| crystal | symmetry | system | experiment | theory | remark | result |
|---|---|---|---|---|---|---|
| rhombohedral Rh3S2 | R32 | - | - | the learned potential PET-MAD, at its own relaxed structure and not DFT's | - | average atomic volume at the MLIP-relaxed geometry 15.64 Å^3/atom; MLIP formation energy of the MLIP-relaxed structure -0.317 eV per atom; MLIP E_hull (MLIP-relaxed structure) 152 meV atom⁻¹ |
| rhombohedral BaIBr | R3m | - | BaIBr (Pnma): optical gap 5.35 eV (exciton peak in VUV luminescence excitation spectrum) | HSE | - | theoretical energy gap 4.24 eV |
| Cu3TaTe3Se | R3m | - | - | r²SCAN | - | volume per atom 25.6 Å^3/atom |
| tetragonal RbHgGeF6 | I4/mmm | - | - | HSE | - | theoretical direct band gap 5.07 eV; theoretical density 2.32 g/cm^3 |
| tetragonal LiTlSe | P4/nmm | - | - | HSE | - | theoretical direct band gap 1.30 eV; theoretical density 6.41 g/cm^3; decomposition energy (negative if stable) 33 meV atom⁻¹ |
| TlIF | C2/m | - | - | derived from perturbation theory for the dielectric response (r²SCAN) | - | difference between the two highest principal refractive indices 0.441 |
| orthorhombic ZrAs2 | Pnma | - | - | phonons alone in r²SCAN, at 300 K | - | electronic mean free path ℓ at T = 300 K calculated with r²SCAN 15.6 nm |
| stannite Cu2ZnGeS4 | I-42m | - | band gap 2.25 eV (stannite, 300 K, direct), density 4.354 g/cm³ (stannite, 300 K, X-ray) | HSE | - | theoretical direct band gap 1.71 eV; theoretical density 4.32 g/cm^3 |
| cubic MnNiGe | F-43m | - | - | r²SCAN | - | maximum local magnetic moment 3.54 μB; μ_0M_s 0.91 T; unsigned degree of spin polarisation at EF 11 %; energy advantage of parallel spin alignment over the best alternative arrangement 116 meV per magnetic atom |
| monoclinic Tl2ThSnTe4 | P2/c | - | - | HSE | - | theoretical energy gap 1.41 eV |
| tetragonal LiMg2Ga2 | P4/m | - | - | r²SCAN, from the optical spectrum | - | Drude plasma frequency 6.38 eV |
| NaCl-type ScO | - | - | - | r²SCAN | - | E_f -3.12 eV per atom |
| orthorhombic HfTi2ZnB4 | Pmmm | - | - | r²SCAN | - | E_f -0.86 eV per atom |
| hexagonal NaBO2 | P63/m | - | - | r²SCAN | - | static k value 4.4 |
| triclinic GeICl4 | P-1 | - | - | optB86b-vdW | - | E_f -0.87 eV per atom |
| triclinic Li4Tl2BeCl12 | P1 | - | - | r²SCAN+rVV10 | - | frequency of the lowest-lying optical mode 42 cm⁻¹; top of the phonon spectrum at Γ with the LO–TO correction applied 541 cm⁻¹; summed width of the hyperbolic frequency windows 257 cm⁻¹; frequency of the softest polar mode 42 cm⁻¹ |
| monoclinic LiSn2S4 | C2/m | - | - | r²SCAN | - | volume per atom 21.9 Å^3/atom |
| monoclinic Ag2HgSiSe4 | Pc | - | - | HSE | - | theoretical direct band gap 1.40 eV |
| AgReO2F4 | P-421m | - | - | r²SCAN+rVV10 | - | E_f -1.92 eV per atom |
| SrCuP | P63/mmc | - | - | r²SCAN+rVV10 | - | theoretical density 4.93 g/cm^3; decomposition energy (negative if stable) -125 meV atom⁻¹; E_coh 4.17 eV per atom; density of states at the Fermi level 0.05 per eV per atom |
| monoclinic LiMg2TcN4 | Pc | - | - | r²SCAN | - | E_f -0.70 eV per atom |
| ScRh3B | Pm-3m | - | volume 13.56 Å³/atom (diffraction) | r²SCAN | - | volume per atom 13.7 Å^3/atom |
| Cs2LiInF6 | Fm-3m | - | - | r²SCAN | - | ion-clamped dielectric constant (r²SCAN) 2.36 |
| tetragonal InBP2O8 | I-4 | - | - | r²SCAN | - | volume per atom 13.2 Å^3/atom |
| Fr3BP2 | P21/c | - | - | HSE | - | theoretical direct band gap 1.94 eV; bandgap calculated with spin–orbit coupling (SOC) 1.90 eV |
| monoclinic SrSc2Te4 | P2/m | - | - | r²SCAN+rVV10 | - | conduction-band effective mass 0.48 m_0 |
| AgV2O6 | P-1 | - | - | r²SCAN+rVV10 | - | maximum local magnetic moment 0.37 μB; μ_0M_s 0.00 T; energy advantage of parallel spin alignment over the best alternative arrangement -48.7 meV per magnetic atom |
| tetragonal PbAu2Cl8 | I422 | - | - | a model fitted to full electron-phonon transport (PBEsol, on bands fitted to HSE06's, with spin-orbit coupling) | - | maximum p-type power factor (direction-averaged, from a model fitted to full matrix elements) 3.1 μW/(cm K²) |
| tetragonal PrB4C2 | I4/mmm | - | - | r²SCAN | 4f moments left out | net magnetic moment μ 0.00 Bohr magnetons per atom |
| orthorhombic Mo3ZnGa2B3 | Cmcm | - | - | r²SCAN | - | theoretical density 8.37 g/cm^3; decomposition energy (negative if stable) 61 meV atom⁻¹; E_coh 5.03 eV per atom; density of states at the Fermi level 0.22 per eV per atom |
| Rh3Pt4Cu2 | P-3m1 | wavelength: 633, thickness: 10 | - | GGA-PBEsol | - | spectrally averaged (700–1350 nm) volume-normalised absorption of a small nanosphere in water 1.9 μm² per μm³; mean imaginary relative permittivity ε″ due to interband transitions in the 800–2500 nm range 77.6 |
| tetragonal CaIr2Si2 | I4/mmm | - | - | r²SCAN+rVV10 | - | volume per atom 16.5 Å^3/atom |